First-principles data

Compound; Symmetry; System; Method; Remark; Mean atomic volume [Å³ per atom]; experimental value
LiAlCo4Se8; F-43m; -; DFT (PBEsol); -; 18; -
CaZrCd4Sb4; P2/m; biaxially strained by -1% in the (001) plane; PET-OMAD-S (machine-learned potential); doubtful: it relaxed to a cell whose proportions differ from the given one's by over 8%; 26; -
CaMgOS; R3m; at a pressure of 7.5 GPa; DFT (PBE); -; 15; -
HgZnSSe; R3m; -; DFT (PBE); -; 25; -
NaLaO2; R-3m; -; DFT (LDA); -; 15; -
HfTiN; Pmn2_1; uniaxially strained by +1.6% along [010]; DFT (r2SCAN); -; 14; -
Na2Zn2O3; P21/c; -3.6% biaxial strain in the (100) plane; DFT (r2SCAN); -; 12; unstrained Na2Zn2O3 (P21/c): volume 12.91 Å³/atom (diffraction)
Ni2Sb2S3Se3; R3; -; r²SCAN+rVV10; -; 22; -
CSi7; P3m1; at 6 GPa; GFN1-xTB (tight binding); -; 18; -
YbMg2Bi2; P-3m1; biaxially strained by +1.2% in the (0001) plane; SevenNet-0 (machine-learned potential); -; 31; unstrained YbMg2Bi2 (P-3m1): volume 29.57 Å³/atom (173 K, diffraction)
InGaNSb; P3m1; -; DFT (PBE); -; 23; -
zinc-blende GaP; F-43m; -; GFN1-xTB (tight binding); -; 23; volume 20.24 Å³/atom (diffraction)